{"formula": "Cs2Cd2SPo2", "sg": "C2/m", "case": "+1% uniaxial strain along [001]", "xc": "HSE", "V/N [Å^3/atom]": 40.4}
{"formula": "Pb2SnSTeSe", "sg": "C2, #5", "xc": "HSE12", "V/N [Å^3/atom]": 29.7}
{"formula": "PtNi", "sg": "R-3m, #166", "case": "under biaxial strain of +0.5% in the (11-20) plane", "xc": "DFT-LDA", "V/N [Å^3/atom]": 12.8}
{"formula": "LaCuO2", "sg": "P63/mmc, #194", "xc": "r2SCAN+D3(BJ)-ATM", "V/N [Å^3/atom]": 18.0, "experiment": "LaCuO2 (R-3m): volume = 18.10 Å³/atom (diffraction)"}